DFT results

Task: estimate the SevenNet-l3i5 (machine-learned potential) result for monoclinic Hf2O8SnZr (space group Pm, No. 6).
Answer: bulk modulus 140 GPa

Q: What does DFT (LDA) give for hexagonal boron antimonide (space group P-6m2, No. 187)?
A: The bulk modulus is 51 GPa.

Q: What does MACE-MPA-0 (machine-learned potential) give for monoclinic Al3Ga2InSb6 (space group Pm, No. 6)?
A: The bulk modulus is 49 GPa.

Task: estimate the MACE-MPA-0 (machine-learned potential) result for hexagonal B4CeIr6Y (space group P6/mmm, No. 191).
Answer: bulk modulus 247 GPa

Q: What does PET-MAD-S 1.6+D3(BJ) (machine-learned potential) give for rhombohedral SeTe3Zn4 (space group R3m, No. 160)?
A: The bulk modulus is 52 GPa.

Task: estimate the vdW-DF-cx result for LiMgPdSn (space group F-43m).
Answer: bulk modulus 75 GPa

Task: estimate the SevenNet-0 (machine-learned potential) result for trigonal Al2LaO6Ti (space group P-3m1, No. 164).
Answer: bulk modulus 158 GPa

Q: What does MACE-MPA-0 (machine-learned potential) give for NiSi2 (space group Fm-3m)?
A: The bulk modulus is 164 GPa.

Q: What does RPBE give for cubic CCa3Te (space group Pm-3m, No. 221)?
A: The bulk modulus is 44 GPa.

Task: estimate the PBE+D3(BJ) result for simple cubic germanium.
Answer: bulk modulus 77 GPa
Experiment gives Ge (diamond, Fd-3m) a bulk modulus of 75 GPa (300 K).

Task: estimate the DFT-PBEsol result for tetragonal HfN2Ti (space group P4/mmm, No. 123) (in the HfZrN2 lattice).
Answer: bulk modulus 183 GPa

Q: What does DFT-PBEsol give for cubic Ba3OPb (space group Pm-3m, No. 221) (in the Sr3PbO lattice)?
A: The bulk modulus is 81 GPa.

Q: What does PET-OMat-S (machine-learned potential) give for monoclinic IrPt3Si4 (space group Pm, No. 6)?
A: The bulk modulus is 187 GPa.

Q: What does DFT-PBEsol give for orthorhombic GeSeSnTe (space group Pmm2, No. 25)?
A: The bulk modulus is 43 GPa.

Task: estimate the PBE+D3(BJ) result for trigonal yttrium monoaluminate (space group P3m1, No. 156).
Answer: bulk modulus 95 GPa
In the lab, YAlO3 (Pnma) shows a bulk modulus of 192 GPa (isothermal equation of state from diffraction to 8.8 GPa).

Task: estimate the DFT (LDA) result for β′-AuZn.
Answer: bulk modulus 158 GPa
As measured, it has a bulk modulus of 122 GPa (neutron scattering in a pressure cell).

Task: estimate the DFT-PBE result for tetragonal gallium(III) antimonide (space group I-4m2, No. 119).
Answer: bulk modulus 50 GPa
In the lab, GaSb (F-43m) shows a bulk modulus of 57 GPa.

Task: estimate the PET-OMat-S (machine-learned potential) result for rhombohedral N5Nb3Ta2 (space group R-3m, No. 166).
Answer: bulk modulus 279 GPa

Task: estimate the MACE-MPA-0 (machine-learned potential) result for orthorhombic zirconium(IV) silicate (space group Cmmm, No. 65).
Answer: bulk modulus 227 GPa
As measured, ZrSiO4 (zircon, I41/amd) has a bulk modulus of 227.9 GPa (single crystal, 298 K, adiabatic, nonmetamict).

Task: estimate the MACE-MPA-0 (machine-learned potential) result for monoclinic Mg4SSe2Te (space group Pm, No. 6).
Answer: bulk modulus 44 GPa

Q: What does DFT-PBE give for orthorhombic As2In4PSb (space group Pmm2, No. 25)?
A: The bulk modulus is 47 GPa.

Task: estimate the MACE-MPA-0 (machine-learned potential) result for Ir2GeSi (space group P21/m).
Answer: bulk modulus 188 GPa

Q: What does SevenNet-0 (machine-learned potential) give for cubic Ba2LaO6P (space group Fm-3m, No. 225)?
A: The bulk modulus is 141 GPa.

Q: What does PET-OMAD-S (machine-learned potential) give for Ta2MoSe8 (space group Cmmm)?
A: The bulk modulus is 74 GPa.